Simulation summary

tetragonal Ni3FeAl4 (P4/mmm, no. 123) was studied in MS-B86bl, where its heat of formation equals -0.6 eV atom⁻¹.
monoclinic Sn4S5O (Cm, no. 8) was studied in rev-vdW-DF2, where its theoretical Eg equals 1.1 eV.
Within r2SCAN+D3(BJ), monoclinic MgPb2I6 (C2/m, no. 12) is found to have a hole effective mass mh* harmonically averaged over directions of 0.714 m_0.
Within GGA-PBEsol, orthorhombic CsVSe3 (C222_1, no. 20) is found to have a shear modulus (VRH average) of 12.03 GPa, a Young's modulus (Voigt–Reuss–Hill average) of 30.31 GPa, an isotropic Poisson ratio (VRH) of 0.260, a longitudinal sound speed in the polycrystalline material of 2.690 km/s, a speed of sound (shear waves, polycrystal) of 1.533 km/s and a Debye temperature from elastic wave velocities of 168.5 K.
Within HSE06 hybrid DFT, monoclinic strontium tungstate (P2/c, no. 13) is found to have a theoretical smallest direct gap of 4.921 eV.
Within AM05, LiAgTe (F-43m) is found to have a heat of formation of -0.5 eV atom⁻¹.
Within r2SCAN+D3(BJ), CsRb2LuI6 (R3) is found to have an average ε∞ of 2.849, a mean long-wavelength refractive index of 1.688 and a ne − no of -0.003.
Bi2AsS (R-3m) was studied in r2SCAN meta-GGA, where its c44 equals 26.93 GPa.
Within rev-vdW-DF2, trigonal VSn2S2Se4 (P3m1, no. 156) (at the lattice parameters of TaSn2S2Se4) is found to have a theoretical Eg of 0.0 eV.
tetragonal ordered Ge0.5Si0.5O2 (I4_1md, no. 109) ([110] axis strained uniaxially by -1%) was studied in evGW@r2SCAN, where its theoretical smallest direct gap equals 6.763 eV.
Within r2SCAN+D4, monoclinic CaP4 (P2_1/c, no. 14) is found to have an electron effective mass m* of 0.85 m_0.
SnCdS2 (Pm) (on the lattice of SnGeS2) was studied in LDA (VWN), where its theoretical Eg equals 0.2 eV.
Within r2SCAN meta-GGA, B19 WIr (Pmma, no. 51) (biaxial ε∥ = -0.8%, (001) plane) is found to have a volume per atom of 15 A^3/atom. When unstrained WIr (Pmma) is measured, the volume is 14.78 Å³/atom (diffraction).
hexagonal Nb4InGeN2 (P-6m2, no. 187) was studied in optB86b-vdW, where its density of states within about 0.2 eV of the Fermi energy equals 0.475 states/eV per atom.
orthorhombic TaVWSi6 (Fmm2, no. 42) was studied in v2-sregTM, where its density of states within about 0.2 eV of the Fermi energy equals 0.298 states/eV per atom.
Within r2SCAN+SOC, monoclinic Sr2In3Sn (Cm, no. 8) is found to have a volume per atom of 30 A^3/atom.
Within GGA-PBEsol, tetragonal BeAg2SnO4 (I-4, no. 82) (at the lattice parameters of BeAg2GeO4) is found to have a density of states within about 0.2 eV of the Fermi energy of 0.351 states/eV per atom.
Within r2SCAN meta-GGA, tetragonal La2YAlN (P4/mmm, no. 123) is found to have a density of states within about 0.4 eV of the Fermi energy of 0.482 states/eV per atom, a shear modulus (VRH average) of 50.38 GPa, a Young's modulus (Voigt–Reuss–Hill average) of 123.7 GPa, a highest phonon frequency at q = 0 for the cell used in the calculation of 345.0 cm⁻¹, an isotropic Poisson ratio (VRH) of 0.227 and a longitudinal sound speed in the polycrystalline material of 5.132 km/s.
rhombohedral CaHgO2 (R-3m, no. 166) was studied in HSE06 hybrid DFT, where its theoretical smallest direct gap equals 4.265 eV.
fluorite-type nickel disilicide was studied in optPBE-vdW, where its density of states within about 0.2 eV of the Fermi energy equals 0.306 states/eV per atom and its mean Fermi velocity ⟨vF⟩ equals 7.112 10⁵ m/s.
Within GGA-PBEsol, tetragonal Zn2ScSn (P4/mmm, no. 123) (remark: without LO-TO splitting) is found to have an ω_max(Γ) of 258 cm⁻¹.
Within DSH, orthorhombic InAl2B2N5 (Imm2, no. 44) ([001] axis strained uniaxially by -1.5%) is found to have a theoretical smallest direct gap of 4.320 eV.
monoclinic Mg2ZnCdSe4 (Cm, no. 8) (biaxial ε∥ = +1%, (010) plane) was studied in HISS, where its theoretical smallest direct gap equals 2.900 eV.
monoclinic CsAgSn2O3 (C2, no. 5) was studied in DFT-LDA, where its hole effective mass mh* harmonically averaged over directions equals 0.791 m_0.